Re$_{3}$Mo$_{5}$Lu$_{4}$ in R-3m, #166 by r2SCAN meta-GGA -> shear modulus 63 GPa, Young's modulus 169 GPa
Bi$_{3}$Ho$_{8}$O$_{8}$Te in P-3m1, #164 by r2SCAN meta-GGA -> shear modulus 40 GPa, Young's modulus 107 GPa
KTlSe in Pmn21 by r2SCAN+rVV10 -> shear modulus 5 GPa, Young's modulus 13 GPa
ZrIr2CdBi2 in I-42d by r2SCAN+rVV10 -> shear modulus 39 GPa, Young's modulus 106 GPa
Zr$_{2}$GeO$_{6}$ in Pbcn, #60 by r2SCAN meta-GGA -> shear modulus 87 GPa, Young's modulus 226 GPa
PdTl$_{2}$As$_{4}$Se$_{6}$S$_{2}$ in P-1, #2 by r2SCAN+rVV10 -> shear modulus 8.8 GPa, Young's modulus 23.4 GPa
Ge$_{4}$NbN$_{7}$ in F-43m, #216 by r2SCAN meta-GGA -> shear modulus 101 GPa, Young's modulus 260 GPa
BeLi$_{16}$Cl$_{18}$ in C222, #21 by r2SCAN meta-GGA -> shear modulus 9 GPa, Young's modulus 25 GPa
scheelite-type ZrSiO$_{4}$ by DFT (PBEsol) -> shear modulus 109 GPa, Young's modulus 285 GPa [observed: ZrSiO4 (phase not stated): shear modulus 109 GPa (isotropic average); ZrSiO4 (zircon, I41/amd): Young's modulus 165 GPa (ceramic, 298 K)]
CrTaO4 in P2/m by r2SCAN+U -> shear modulus 61 GPa, Young's modulus 158 GPa [observed: CrTaO4 (alloy, P42/mnm): shear modulus 107 GPa, Young's modulus 268 GPa]
Ga$_{2}$Ca$_{2}$NaN$_{2}$F in P4/nmm, #129 by r2SCAN meta-GGA -> shear modulus 50 GPa, Young's modulus 123 GPa
MnCmO$_{3}$ in Pnma, #62 by r2SCAN meta-GGA -> shear modulus 66 GPa, Young's modulus 173 GPa
Zn$_{4}$PdNi$_{3}$ in I4/mmm, #139 by r2SCAN meta-GGA -> shear modulus 68 GPa, Young's modulus 180 GPa
IrMoWB$_{2}$ in Imm2, #44 by r2SCAN+rVV10 -> shear modulus 176 GPa, Young's modulus 451 GPa
CaMg(TeO3)2 in P21/c by r2SCAN meta-GGA -> shear modulus 47 GPa, Young's modulus 119 GPa
Cs2TlGaTe4 in C2/c by r2SCAN meta-GGA -> shear modulus 7 GPa, Young's modulus 18 GPa